First-principles data

3C-gallium phosphide; PBEsol; low-frequency dielectric constant 12.7 [experiment: static permittivity = 11.1 (zincblende, 300 K)]
beta-GaAlO3 in C2/m, Mg substituting for Ga, 25% Mg; PW91 (remark: doubtful); total spin moment per cell 0.000 μB; largest on-site spin moment 0.000 μB
Bi2TeSe in R-3m; PET-OMat-S (machine-learned potential) (remark: without LO-TO splitting); highest Γ-point phonon frequency 123 cm-1
Pb3ZrTi2O9 in Pm, neutral Zr-on-Ti antisite (5-fold site), 30-atom cell, from the pure elements; vdW-DF-cx; formation enthalpy -0.43 eV
titanium monosilicide, (100) thin film, approx. thickness 10 Å, C instead of the outermost Si; PW91; density of states within about 0.2 eV of the Fermi energy 0.521 states/eV per atom
CoCu (11-20) surface in #187, thickness t = 5.0 Å; PBE; net magnetic moment μ 0.88 μ_B/atom
GeSi2N4 in Pm, C substituting for N (site 5 of 8), 1 in 16; PBE; length of lattice vector a 7.787 Å; lattice constant b 3.001 Å; unit cell dimension c 7.851 Å; mean distance between the dopant and its 3 nearest neighbours 1.851 Å; change in average atomic volume 1.117 %
1T-HfS2 in P-3m1, neutral Hf interstitial, under -3% of biaxial strain in the (0001) plane, 27-atom cell; PBE+D3(BJ); maximum host-atom displacement Δr_max 0.140 Å
MgNSe3 in #148; PBEsol+D3(BJ) (remark: doubtful: it includes the strain energy of another functional's geometry); ΔH_f -0.08 eV atom⁻¹
lithium bismuthate in #167; PBEsol; length of lattice vector a 5.404 Å; unit cell dimension c 14.23 Å; density 7.307 g cm⁻³; average nearest-neighbor distance ⟨d_NN⟩ 1.952 Å; minimum interatomic distance 1.912 Å
α-cesium fluorosulfite (010) surface in #62, thickness t = 6.3 Å; PBEsol; calculated E_g^dir 4.413 eV
C in R-3m, sheet, 2 layers; r2SCAN (remark: doubtful: the gap is so narrow that the bands may be crossed or inverted); calculated E_g^dir 0.015 eV [experiment: bulk C (diamond, Fd-3m): smallest direct gap = 7.3 eV (298 K)]
cubic aluminum nitride (110) surface in #216, thickness t = 4.7 Å; SCAN; electron affinity 3.45 eV [experiment: AlN (P63mc): electron affinity = 1.9 eV]
TaMoCN in P3m1, (11-20) surface, 7.3 Å film; PBE; work function 3.85 eV
Mg2ZnO3 in #164, N_O (next to 1 Mg and 4 Zn), 16.7% N doping; r2SCAN; calculated max. energy gap near E_F 1.793 eV; calculated ε(lowest unoccupied) − ε(highest occupied) 0.000 eV
fluorite cadmium fluoride (110) surface, thickness t = 3.9 Å; PBEsol; E_vac − E_VBM 7.87 eV [experiment: CdF2 (Fm-3m): ionisation energy = 11.7 eV (photoemission threshold, UPS)]
W2MoSi6 in #71, Ge_Si (next to 2 Mo, 5 Si and 3 W), 16.7% Ge doping; PBEsol; density of states within about 0.4 eV of the Fermi energy 0.158 states/eV per atom
ordered TiSi0.875Ge0.125 in #10; r²SCAN+D3(BJ); density of states within about 0.4 eV of the Fermi energy 0.537 states/eV per atom
ordered Si0.125Ge0.875 in #215; LDA; average volume per atom 21.5 Å^3/atom
B2PSb (11-20) surface in #156, thickness t = 6.9 Å; r2SCAN; electron affinity 4.27 eV
body-centered cubic lead; PBE; average volume per atom 31.8 Å^3/atom [experiment: Pb (Fm-3m): volume = 30.33 Å³/atom (diffraction)]
Cd6Mg5HgS6Te6 in #157; r²SCAN+D4; electron effective mass m* 0.20 m0
ordered Ge0.5Si0.5O2 in #7, neutral Ge_Si, vs. pure elements, 24 atoms/cell; r2SCAN (remark: doubtful: it includes the strain energy of another functional's geometry); formation enthalpy 3.60 eV
zinc-blende AlAs in F-43m, (110) surface, 10.1 Å film; r2SCAN; electron affinity 4.45 eV [experiment: AlAs (F-43m): electron affinity = 3.5 eV (approximate value)]
rhombohedral antimony triselenide in #166, neutral H_i, Se-rich limit, 35-atom supercell; r²SCAN+D3(BJ) (remark: doubtful: it includes the strain energy of another functional's geometry); formation enthalpy 1.27 eV
Li2ZnSiGeO6 in #3; r2SCAN (remark: doubtful: it includes the strain energy of another functional's geometry); excess enthalpy over a mechanical mixture of P2 Li2ZnGe2O6 and P2 Li2ZnSi2O6 6.522 meV per atom
LaYLuScO6 in #146; PBEsol; electron effective mass m* 0.58 m0
AlBAsSb in #160, neutral Va_As, simulation box of 28 atoms; r2SCAN; density of states within about 0.4 eV of the Fermi energy 0.150 states/eV per atom
Pt2Si3 in P63/mmc, (0001) surface, 12.1 Å film; rev-vdW-DF2; calculated band-gap energy 0.00 eV
ordered Sc0.5In0.5N in #156; PBE; calculated band-gap energy 1.39 eV
InAlO3 in #160; PBEsol; electron effective mass m* 0.26 m0
ordered Mg0.5Zn0.5O (10-10) surface in #166, thickness t = 3.5 Å; HSE06@PBE; E_vac − E_VBM 6.83 eV